DFT-PBE predicts that Hf2MoN3 (I4/mmm) has an average volume per atom of 11 Å³/atom.
DFT-PBEsol gives NiPdGe$_{2}$ (P2$_{1}$/m) (ε$_{biax}$ = +3% in the (010) plane) an average volume per atom of 15 Å³/atom.
CHGNet 0.3.0+D3(BJ) (machine-learned potential) predicts that Bi2S3 (R-3m) has an average volume per atom of 25 Å³/atom. When Bi2S3 (Pnma) is measured, the volume is 25.36 Å³/atom (diffraction).
DFT (LDA) predicts that Ge$_{9}$Si (R3m) has an average volume per atom of 22 Å³/atom.
PBE+SOC predicts that rock-salt NaBr (ε$_{biax}$ = +0.75% in the (111) plane) has an average volume per atom of 28 Å³/atom. As measured, unstrained NaBr (Fm-3m) has a volume of 26.64 Å³/atom (diffraction).
rigid-ion Morse (force field) predicts that m-ZrO$_{2}$ (ε$_{biax}$ = +0.8% in the (100) plane) has an average volume per atom of 12 Å³/atom. When unstrained ZrO2 (P21/c) is measured, the volume is 11.72 Å³/atom (diffraction).
MACE-MPA-0 (machine-learned potential) gives Rb$_{2}$SbBr$_{6}$ (Fm-3m) (ε$_{biax}$ = -1% in the (001) plane) an average volume per atom of 37 Å³/atom. In the lab, unstrained Rb2SbBr6 (I41/amd) shows a volume of 34.54 Å³/atom (diffraction).
DFT (r2SCAN) gives AlB2-type TaB2 (P6/mmm) an average volume per atom of 9 Å³/atom. In experiments on it, the volume is 8.93 Å³/atom (diffraction).